Task: estimate the rSCAN result for a two-dimensional (2D) nanosheet of ZrSnS₄ (space group P2/m) (layer count 2).
Answer: conduction band minimum below the vacuum level 6.43 eV

Task: estimate the r2SCAN result for the (1 1 0) surface of SnPtSe₄ (space group Imma) (8.2 Å thick layer).
Answer: conduction band minimum below the vacuum level 5.26 eV

Task: estimate the PBE result for neutral selenium on the tellurium site (Se_Te) (3-fold site) in a sheet of Sc₄Se₃Te₃ (20-atom simulation cell).
Answer: conduction band minimum below the vacuum level 4.79 eV

Q: What does PBEsol give for the (100) surface of Ga3P2As (space group Imm2) (3.9 Å film)?
A: The conduction band minimum below the vacuum level is 3.78 eV.

Q: What does r2SCAN give for the (0 1 0) surface of In₂GaP₃ (space group Imm2) (12.1 Å thick layer)?
A: The conduction band minimum below the vacuum level is 3.78 eV.

Task: estimate the PBEsol result for the (1 0 0) surface of CdZn₂S₂Se (space group Imm2) (7.9 Å thick layer).
Answer: conduction band minimum below the vacuum level 3.97 eV

Task: estimate the r2SCAN+rVV10 result for a two-dimensional (2D) nanosheet of CdNiCl₄ (space group C2/m) (layer count 1).
Answer: conduction band minimum below the vacuum level 5.18 eV

Q: What does PBE give for the (112̄0) surface of SnGe₅ (space group P3m1) (H-passivated thin film, t = 4.2 Å)?
A: The conduction band minimum below the vacuum level is 3.37 eV.

Q: What does PBE give for the (112̄0) surface of InGaSb₂ (space group P3m1) (9.1 Å thick layer)?
A: The conduction band minimum below the vacuum level is 3.82 eV.

When the (100) surface of Ga2O3 (C2/m) is measured, the electron affinity is 4 eV (single crystal, (100) face, photoemission spectroscopy).
Q: What does PBE give for the (100) surface of β-Ga2O3 (space group C2/m) (17.9 Å film)?
A: The conduction band minimum below the vacuum level is 4.77 eV.

Task: estimate the revTPSS result for a slab model of the (110) surface of ZnSe (zinc(II) selenide) (thickness of about 10 Å, with substitution of the outermost Se by S).
Answer: conduction band minimum below the vacuum level 3.74 eV

Q: What does PBEsol give for the (0 0 1) surface of orthorhombic lanthanum scandium oxide (space group Pnma) (8.5 Å thick layer)?
A: The conduction band minimum below the vacuum level is 2.15 eV.

Task: estimate the LDA result for a two-dimensional (2D) nanosheet of ZrSn₂S₆ (space group C2/m) (layer count 1).
Answer: conduction band minimum below the vacuum level 5.94 eV

When SiO2 (phase not stated) is measured, the electron affinity is 0.9 eV.
Task: estimate the PBE result for the (0001) surface of α-quartz silicon dioxide (space group P3₁21) (9.2 Å thick layer).
Answer: conduction band minimum below the vacuum level 4.83 eV

Q: What does PBE give for the (112̄0) surface of ScGaAlN₃ (space group P3m1) (7.6 Å thick layer)?
A: The conduction band minimum below the vacuum level is 3.25 eV.

Task: estimate the LDA result for a two-dimensional (2D) nanosheet of TiSnPtSe₆ (space group Cm) (layer count 3).
Answer: conduction band minimum below the vacuum level 5.20 eV

When ZrSe2 (P-3m1) is measured, the electron affinity is 5.02 eV ((001) face, photoemission threshold minus known band gap).
Task: estimate the PBEsol result for the (1 0 0) surface of ZrSe₂ (zirconium(IV) selenide) (space group Pca2₁) (13.3 Å thick layer).
Answer: conduction band minimum below the vacuum level 3.31 eV

Q: What does PBEsol give for the (0 0 1) surface of carobbiite (potassium fluoride) (10.6 Å thick layer)?
A: The conduction band minimum below the vacuum level is 0.71 eV.

Q: What does PBEsol give for a slab model of the (101) surface of ZnGa₂S₄ (zinc gallium sulfide) (thickness ≈ 9 Å, indices referred to the ordered cell, O substituted for the outermost S)?
A: The conduction band minimum below the vacuum level is 4.20 eV.

Q: What does PBE give for a two-dimensional (2D) nanosheet of Pt₂Se₃Te (remark: doubtful)?
A: The conduction band minimum below the vacuum level is 5.02 eV.

Q: What does r2SCAN+D3(BJ) give for the (11-20) surface of AlB2P2As (space group P3m1) (7.0 Å film)?
A: The conduction band minimum below the vacuum level is 4.59 eV.

Task: estimate the PBE+D3(BJ) result for a sheet of NiGa2S4 (space group P-3m1) (2 layers) (remark: not the ground state).
Answer: conduction band minimum below the vacuum level 4.28 eV

Task: estimate the LDA result for a two-dimensional (2D) nanosheet of CdCl₂ (cadmium(II) chloride) (space group R3̄m) (layer count 3).
Answer: conduction band minimum below the vacuum level 4.93 eV

Q: What does AM05 give for a two-dimensional (2D) nanosheet of In₄Se₂TeS (remark: doubtful)?
A: The conduction band minimum below the vacuum level is 4.30 eV.

Task: estimate the r2SCAN result for a two-dimensional (2D) nanosheet of MoSSe (space group P6₃mc) (layer count 1) (remark: doubtful).
Answer: conduction band minimum below the vacuum level 4.46 eV

Q: What does PBE give for the (112̄0) surface of InAlN₂ (space group P3m1) (5.0 Å thick layer)?
A: The conduction band minimum below the vacuum level is 4.44 eV.

Q: What does WC give for the (1 0 0) surface of HfZrO₄ (hafnium zirconate) (space group P2₁) (5.1 Å thick layer)?
A: The conduction band minimum below the vacuum level is 3.79 eV.

Task: estimate the PBE result for the (1 1 0) surface of chalcopyrite magnesium silicon nitride (4.9 Å thick layer).
Answer: conduction band minimum below the vacuum level 3.06 eV

Q: What does LDA give for the (112̄0) surface of Si₃Ge₂Sn (space group P3m1) (H-passivated thin film, t = 8.1 Å)?
A: The conduction band minimum below the vacuum level is 3.51 eV.

Task: estimate the LDA result for a two-dimensional (2D) nanosheet of BAs (boron monoarsenide) (space group P6₃/mmc) (layer count 1).
Answer: conduction band minimum below the vacuum level 4.38 eV

Experimentally, ZrO2 (phase not stated) has an electron affinity of 2.07 eV.
Task: estimate the PBE result for the (1 0 0) surface of rutile-type zirconium oxide (9.8 Å thick layer).
Answer: conduction band minimum below the vacuum level 3.63 eV

Q: What does HSE06@PBE give for the (112̄0) surface of Zn₂SSe (space group P3m1) (3.9 Å thick layer)?
A: The conduction band minimum below the vacuum level is 2.88 eV.